Computed values

Ga$_4$Ge$_3$O$_{12}$ (No. 12) (carriers: electrons) was studied in HSE06 with spin-orbit coupling where it matters, at 300 K, where its n-type DOS effective mass m$_d$* at the HSE06 level equals 0.28 m₀.
Cu$_3$Ga$_7$Al$_4$(NH$_3$)$_4$Se$_{18}$ (No. 5) was studied in rev-vdW-DF2, where its calculated isolated monolayer bandgap equals 0.36 eV.
The (151) surface of NbGaSi (Cmcm) was studied in DFT (r2SCAN), where its E$_{surf}$ equals 1.76 J m⁻².
a HgZn$_3$S$_4$(110) slab (No. 215) was studied in r2SCAN+rVV10 (remark: on (110), O next to Zn, H to S), where its dissociation barrier of adsorbed H$_2$O with the functional used in this calculation equals 0.77 eV, its H$_2$O dissociation TS energy (functional used in this trial) equals -0.31 eV and its energy of H$_2$O fragments coadsorbed on neighboring sites, in the trial's functional equals -1.12 eV.
Within DFT (r2SCAN), ScGeTe3 (P-31m) is found to have an E$_f$ of -0.78 eV per atom.
Experiment gives BiTaO4 (P-1) a band gap of 2.77 eV (powder, UV-visible diffuse reflectance). triclinic bismuth tantalate was studied in G₀W₀@r2SCAN, where its calculated G0W0 band gap equals 4.39 eV.
lead metaniobate (PbNb$_2$O$_6$) (No. 160) was studied in DFT-PBEsol, where its net magnetization equals 0.00 μ_B/atom.
Within r2SCAN+rVV10, hexagonal GaH₃O₆W (P6₃) is found to have a net magnetization of 0.00 μ_B/atom.
TiAgGe$_2$ (No. 2) was studied in DFT (r2SCAN), where its E$_f$ equals -0.19 eV per atom.
Within DFT (r2SCAN), BaSrSiO4 (P212121) is found to have a density ρ of 5.08 g/cm3 and a cohesive energy of 6.13 eV per atom.
Li$_2$In$_5$As$_3$Te$_4$ (No. 119) was studied in r2SCAN+rVV10, where its cell volume per atom equals 30.5 Å³ per atom.
Within DFT (r2SCAN), NaCu$_5$S$_3$ (No. 63) is found to have a net magnetization of 0.00 μ_B/atom.
Within G0W0 with spin-orbit coupling, BAsO$_3$ (No. 146) is found to have a calculated band gap of 6.74 eV.
Within the study of doping limits (r2SCAN, against HSE06's band edges), SnGe$_2$Si (No. 122) is found to have a p-type doping limit relative to the valence band maximum of -1.40 eV and a depth of the n-type pinning level below the bottom of the conduction band of -0.33 eV.
TlVO3 (P21/c) was studied in DFT (r2SCAN), where its E$_f$ equals -2.10 eV per atom.
Within r2SCAN+rVV10, the (001) surface of InGa4As5 (P21) is found to have an E$_{surf}$ of 0.73 J m⁻².
Fe$_4$CoAs$_4$ (No. 87) was studied in DFT (r2SCAN), where its density ρ equals 6.89 g/cm3, its ΔE vs. competing phases equals 103 meV atom⁻¹, its cohesive energy equals 3.93 eV per atom and its DOS at E$_F$ equals 0.34 per eV per atom.
Sr4Ce4O11(O2) (P1) was studied in DFT (r2SCAN), where its net magnetization equals 0.00 μ_B/atom.
Within B3LYP, nickel(II) orthosilicate spinel is found to have a net magnetization of 0.00 μ_B/atom.
Within DFT (r2SCAN), orthorhombic HfNbO₄ (P2₁2₁2) (remark: the magnetic order is undecided) is found to have a maximum on-site magnetic moment of 0.49 μ_B, a net magnetization of 0.16 T, an abs((N_↑ − N_↓)/(N_↑ + N_↓)) at E$_F$ of 100 % and an energy change from FM to the most stable non-FM ordering of 2 meV per magnetic atom.
La$_2$Ni$_2$Si (No. 63) was studied in DFT-PBEsol, where its E$_f$ equals -0.51 eV per atom.
PaCo$_2$Zn (No. 194) was studied in DFT (r2SCAN), where its density ρ equals 11.08 g/cm3, its ΔE vs. competing phases equals 57 meV atom⁻¹, its cohesive energy equals 4.49 eV per atom and its DOS at E$_F$ equals 0.80 per eV per atom.
Within r2SCAN+rVV10, LiMg$_2$GaTe$_4$ (No. 31) is found to have a shear modulus G of 13 GPa and a tensile modulus of 35 GPa.
The (110) surface of Ba3BN3 (P4/mmm) was studied in DFT (r2SCAN), where its IP equals 2.18 eV.